Na4MgGe2Se6 (C2)
functional: r²SCAN
Ge–Se nearest-neighbor distance: 2.35 angstrom
Mg–Se nearest-neighbor distance: 2.77 angstrom
Na–Se nearest-neighbor distance: 2.94 angstrom

hexagonal CeUH2I4 (P-6m2, No. 187)
functional: r²SCAN+rVV10
Ce–H nearest-neighbor distance: 2.39 angstrom
U–H nearest-neighbor distance: 2.39 angstrom
U–I nearest-neighbor distance: 3.22 angstrom
Ce–I nearest-neighbor distance: 3.23 angstrom

triclinic Ag2Ga12Te19 (P1, No. 1)
functional: r²SCAN+rVV10
average Bader charge of Ag: 0.23 e
average Bader charge of Ga: 0.68 e
average Bader charge of Te: -0.45 e

MgWB4 (Immm)
functional: r²SCAN
reflectance at a wavelength of 450 nm: 39 %
reflectance at a wavelength of 550 nm: 44 %
reflectance at a wavelength of 633 nm: 52 %
reflectance at a wavelength of 650 nm: 54 %

C15 NpFe2 (Fd-3m)
functional: r²SCAN
volume: 16 Å³/atom
experiment: volume 15.19 Å³/atom (diffraction)

Sr2Pd6As5 (I4/mmm)
functional: r²SCAN
C11: 155 GPa
C12: 59.1 GPa
C13: 78.5 GPa
C33: 143 GPa
C44: 36.4 GPa
C66: 24.6 GPa

La2CuNiO6 (R-3)
functional: r²SCAN+U
formation energy from the elements: -2.4 eV per atom

triclinic C12H32Cl2MgN4O6 (P-1, No. 2)
functional: r²SCAN+rVV10
absolute value of the nuclear quadrupole coupling constant of chlorine: 4.74 MHz
highest-frequency Cl NQR line: 2.50 MHz

C16H14CaN2O4 (C2/c)
functional: r²SCAN+rVV10
E above hull: 146 meV/atom
E_coh: 5.25 eV per atom
mass per unit volume: 1.59 g cm⁻³

trigonal Rb3H2I (P-3m1, No. 164)
functional: r²SCAN + spin-orbit coupling
r²SCAN bandgap including SOC: 3.64 eV

ScHf2N3 (P-3m1)
functional: r²SCAN
Sc 3d partial density of states at the Fermi level per eV per Sc atom: 0.35
Hf 5d partial density of states at the Fermi level per eV per Hf atom: 0.41
N 2p partial density of states at the Fermi level per eV per N atom: 0.080

tetragonal ZrAgZn2 (P4/mmm, No. 123)
functional: r²SCAN
Ag–Zn nearest-neighbor distance: 2.72 angstrom
Zr–Zn nearest-neighbor distance: 2.90 angstrom

tetragonal Sr2AgAu7 (P-4m2, No. 115)
functional: r²SCAN
Sr 4d partial density of states at the Fermi level per eV per Sr atom: 0.50
Ag 4d partial density of states at the Fermi level per eV per Ag atom: 0.067
Au 5d partial density of states at the Fermi level per eV per Au atom: 0.095

tetragonal BaMg2Pt2 (I4/mmm, No. 139)
functional: r²SCAN
Bader volume averaged over Ba sites: 25.4 Å3
Bader volume averaged over Mg sites: 6.9 Å3
Bader volume averaged over Pt sites: 37.3 Å3

RbCuCl2 (R-3m)
functional: r²SCAN+rVV10
calculated minimum direct band gap: 3.49 eV

hexagonal Y5Pt3 (P6_3/mcm, No. 193)
functional: r²SCAN
ε_1 at 633 nm: -6.0
imaginary part of the relative permittivity at 633 nm: 19